Calculated properties

* NiPtZn2 (P4/mmm): GGA-PBEsol phonon-limited resistivity at 300 K along the best direction 3.58 μΩ cm, ratio of the highest to the lowest resistivity by direction 1.34, phonon-limited resistivity at 77 K by Ziman's formula 0.77 μΩ cm, rise of the phonon-limited resistivity with temperature at 300 K 0.354 % per K, Drude lifetime of the electrons at 300 K 26.8 fs, plasma energy in PBEsol 6.51 eV
* rhombohedral ordered SrSe0.5S0.5 (R-3m): r²SCAN mean electron effective mass 0.41 m_e
* NbTe (Pmmn), no spin: r2SCAN+rVV10 volume 21.2 Å³/atom
* orthorhombic Cu3NbSe2S2 (Cmm2): HSE calculated least direct gap 2.95 eV, density 4.66 g/cm³, energy above competing phases -1 meV/atom
* Th2RhIrP2 (Imm2): r²SCAN density 11.38 g/cm³, energy above competing phases 2 meV/atom, cohesive energy 6.63 eV/atom, states at Fermi level 0.53 per eV per atom
* pyrite-type tin(IV) oxide: r²SCAN volume 11.1 Å³/atom; vs experiment: SnO2 (P42/mnm): volume 11.97 Å³/atom (diffraction)
* NaICl4 (C2/m): r²SCAN electronic permittivity 3.36, lowest optical vibration -56 cm⁻¹, highest vibration at Γ, with the longitudinal shift 310 cm⁻¹
* SrZnSb2 (Pnma): r2SCAN+rVV10 calculated band gap 0.00 eV
* monoclinic Lu3Al2F15 (lutetium aluminum fluoride) (P2/c): r²SCAN static dielectric constant 5.5
* orthorhombic ScAlC (scandium aluminum carbide) (Cmcm): isotropic Eliashberg theory in PBEsol superconducting temperature by isotropic Eliashberg theory 0.0 K
* cubic BiRhTe (bismuth rhodium telluride) (P2_13): r²SCAN density 10.30 g/cm³, energy above competing phases -73 meV/atom, cohesive energy 3.75 eV/atom; vs experiment: BiRhTe (pyrite type): density 10.61 g/cm³ (298 K, X-ray density)
* NaPbBi (P-6m2): r2SCAN+rVV10 net magnetic moment 0.00 μB/atom
* monoclinic CsRb2I6Br (C2/m): r²SCAN electronic permittivity 4.09
* orthorhombic PbGaO(BO3) (Pnma): r²SCAN hole mass in the heaviest direction 4.40 mₑ, holes' distance to the next band at their edge 0.45 eV, electrons' least distance to the next band, among the states near their edge 0.20 eV, holes' least distance to the next band, among the states near their edge 0.25 eV, distance from the electrons' edge to the other spin's 0.00 eV, distance from the holes' edge to the other spin's 0.00 eV
* rhombohedral Lu2CI2 (R-3m): r2SCAN+rVV10 volume 25.2 Å³/atom
* triclinic NaReN3 (sodium rhenium nitride) (P1): GGA-PBEsol net magnetic moment 0.00 μB/atom
* trigonal Sc3C2Cl (P-3m1): rev-vdW-DF2 formation energy -1.14 eV/atom
* rhombohedral indium selenobromide (R3m): r²SCAN mean electron effective mass 0.43 m_e
* orthorhombic LiBiSb2 (lithium bismuth antimonide) (Cmmm): r2SCAN+rVV10 net magnetic moment 0.00 μB/atom
* monoclinic Rb2SnCl4 (rubidium tin chloride) (C2/m): r2SCAN+rVV10 density 3.34 g/cm³, energy above competing phases 43 meV/atom, cohesive energy 3.31 eV/atom
* orthorhombic KSb (potassium antimonide) (P2_12_12_1), temperature: 300: Boltzmann equation in PET-MAD, on a structure that the potential relaxed and DFT didn't share of the lattice thermal conductivity that is tunnelling between modes at 300 K by the Boltzmann equation in a learned potential 24 %, share of the heat-carrying phonons' scattering that is by four-phonon collisions at 300 K by the Boltzmann equation in a learned potential 11 %, free path beyond which half of the heat is carried at 300 K by the Boltzmann equation in a learned potential 9.2 nm
* orthorhombic KGeBrCl2 (Pnma): r²SCAN density 2.87 g/cm³, energy above competing phases -5 meV/atom, cohesive energy 3.12 eV/atom
* Ca2P (R-3m): r2SCAN+rVV10, for the best-conducting or the mean polarisation photon energy at which transitions between bands give an ε2 of 1 for the best-conducting or the mean polarisation 1.22 eV, energy of the lowest plasmon for the best-conducting or the mean polarisation 0.98 eV
* NbRuAs (F-43m): r²SCAN formation energy -0.60 eV/atom